DFT results

| Compound | Space group | Case | Functional | Remark | Result | measured |
|---|---|---|---|---|---|---|
| Sn3S2Se4 | R3 | - | LDA (VWN) | - | mean electron effective mass 0.28 electron masses | - |
| zinc blende gallium(III) antimonide | - | -4.5% biaxial (111) strain at constant perpendicular cell length | CHGNet 0.3.0+D3(BJ) (machine-learned potential) | without LO-TO splitting | highest zone-center phonon frequency 173 cm⁻¹ | GaSb (F-43m): highest zone-centre phonon = 226 cm⁻¹ (by Raman scattering, on a bulk sample) |
| diamond-cubic Ge | Fd-3m | - | GGA-PBEsol | - | bulk modulus 68 GPa | bulk modulus = 75.2 GPa (diamond, 300 K) |
| lutetium trifluoride (LuF3) | P-3c1 | uniaxial strain ∥ [0001]: +1.2% | GGA-PBEsol | - | hole mass (harmonic mean over directions) 2.857 m_e; uniaxial stress, positive in tension 2.647 GPa | - |
| ZrNI | R-3m | -1.5% biaxial strain in the (0001) plane, other dimensions held | r2SCAN+rVV10 | - | mean electron effective mass 0.82 electron masses | - |
| In4SbAlN6 | P3m1 | cell parameters taken from In4GaAlN6 | HSE | - | calculated band gap 0.0 eV | - |
| sodium yttrium tetrafluoride (NaYF4) | R-3m | - | GGA-PBEsol | - | formation energy -3.7 eV per atom | NaYF4 (alloy, P-6): formation enthalpy = -2311 kJ/mol, or -3.992 eV/atom (298 K, oxide melt solution calorimetry) |
| TaBiPb2O6 | Amm2 | -2.25% biaxial (001) strain at constant perpendicular cell length | GGA-PBEsol | - | energy relative to the unstrained cell 12.16 meV/atom; mean in-plane stress, positive in tension -5.064 GPa | - |